{"formula": "hexagonal RuVTi2N4", "sg": "P-6m2", "xc": "r2SCAN", "density ρ [g cm⁻³]": 6.662, "mean nearest-neighbour (NN) spacing [Å]": 2.076, "cell length a [Å]": 2.852, "c-axis lattice parameter [Å]": 10.75, "average distance from the V site to its 6 nearest neighbors [Å]": 2.081}
{"formula": "monoclinic NbTaS4", "sg": "Pc", "xc": "rev-vdW-DF2", "average volume per atom [Å³ per atom]": 19.2}
{"formula": "YIrAgAl5", "sg": "C2/m", "case": "+2% uniaxial strain along [010], other dimensions held", "xc": "HSE06", "DOS near E_F (about ±0.4 eV) [states/eV per atom]": 0.283, "energy difference ΔE with respect to the unstrained lattice [meV per atom]": 3.757, "uniaxial stress (tension positive) [GPa]": 3.132}
{"formula": "rhombohedral In3Ni8Ag", "sg": "R3m", "case": "at 7.5 GPa", "xc": "PBEsol", "DOS near E_F (about ±0.4 eV) [states/eV per atom]": 1.022}
{"formula": "hexagonal Ag3Ni2Y3", "sg": "P-62m", "case": "+2% biaxial strain in the (0001) plane", "xc": "r2SCAN", "computed bandgap energy [eV]": 0.00}
{"formula": "hexagonal AsSe (arsenic monoselenide)", "sg": "P6_3/mmc", "case": "at 4.5 GPa", "xc": "MVS", "⟨v_F⟩ [10⁵ m/s]": 6.624}
{"formula": "Pd3Ni3Ag2AuGa6", "sg": "R3", "xc": "vdW-DF2", "DOS near E_F (about ±0.4 eV) [states/eV per atom]": 0.465}
{"formula": "langasite-type Sr3Al3Si2NbO14", "xc": "LDA", "computed E_g (direct) [eV]": 3.997}
{"formula": "orthorhombic MnCu2AgSe4", "sg": "Ama2", "xc": "HSE06", "net magnetic moment μ [μB per atom]": 0.25}
{"formula": "monoclinic In2Sr2O2S3", "sg": "C2/m", "xc": "r2SCAN", "remark": "doubtful", "direction-averaged hole mass m_h (harmonic mean) [m_e]": 1.651}
{"formula": "orthorhombic TaPbNO2", "sg": "Imma", "case": "on the lattice of BaTaNO2", "xc": "HSE06", "computed bandgap energy [eV]": 1.72}
{"formula": "monoclinic Pt2Mg2Si3", "sg": "C2/m", "xc": "r2SCAN", "density ρ [g cm⁻³]": 7.811, "mean nearest-neighbour (NN) spacing [Å]": 2.517, "cell length a [Å]": 9.363, "b [Å]": 4.005, "c-axis lattice parameter [Å]": 6.518, "conventional unit cell angle β [degrees]": 114.5}
{"formula": "monoclinic BiIn3Cu4", "sg": "C2/c", "xc": "optB86b-vdW", "remark": "doubtful: it includes the strain energy of another functional's geometry", "total-energy difference E − E(ordered Pmm2) [meV per atom]": -2.137}
{"formula": "rhombohedral Pb2MnPtO6", "sg": "R-3", "xc": "HSE06", "DOS near E_F (about ±0.2 eV) [states/eV per atom]": 0.119, "spin polarization near the Fermi level [%]": 87.52, "largest local magnetic moment (spin contribution) [μ_B]": 3.316}
{"formula": "monoclinic Co4TiZr3Ge4", "sg": "Pm", "xc": "PBEsol", "DOS near E_F (about ±0.4 eV) [states/eV per atom]": 0.744}
{"formula": "rhombohedral Mn3CrHf2", "sg": "R-3m", "xc": "r2SCAN", "remark": "doubtful", "DOS near E_F (about ±0.2 eV) [states/eV per atom]": 0.515, "spin polarization near the Fermi level [%]": 30.12, "largest local magnetic moment (spin contribution) [μ_B]": 2.158}
{"formula": "triclinic C14H12N2Te4", "sg": "P-1", "case": "at 2 GPa", "xc": "r2SCAN", "DOS near E_F (about ±0.4 eV) [states/eV per atom]": 0.086}
{"formula": "C2H3N", "sg": "P21/c", "case": "at 1.5 GPa", "expt.": "C2H3N (P21/c) at ambient pressure: volume = 11.06 Å³/atom (201 K, diffraction)", "xc": "rVV10", "average volume per atom [Å³ per atom]": 8.9}
{"formula": "trigonal SnAl2MgO6", "sg": "P-3m1", "xc": "SevenNet-0 (machine-learned potential)", "heat of formation [eV atom⁻¹]": -2.45}
{"formula": "orthorhombic ZnMgPb2S4", "sg": "Pmmm", "case": "on the lattice of Pb2MgZnSe4", "xc": "r2SCAN", "DOS near E_F (about ±0.2 eV) [states/eV per atom]": 0.101}
{"formula": "baddeleyite-type titanium dioxide", "sg": "P2_1/c", "expt.": "TiO2 (rutile, P42/mnm): Debye temperature = 778 K (295 K, calorimetric, specific heat)", "xc": "r2SCAN", "Debye temperature from elastic wave velocities [K]": 725.3}
{"formula": "Cs2BaCd2S4", "sg": "C2/m", "xc": "PET-MAD-S 1.6 (machine-learned potential)", "average volume per atom [Å³ per atom]": 32.5}
{"formula": "monoclinic Re3Ru", "sg": "P2_1/m", "xc": "r²SCAN+rVV10", "DOS near E_F (about ±0.2 eV) [states/eV per atom]": 0.818}
{"formula": "tetragonal Cd3AuCa", "sg": "I4mm", "xc": "HSE06", "DOS near E_F (about ±0.2 eV) [states/eV per atom]": 0.441}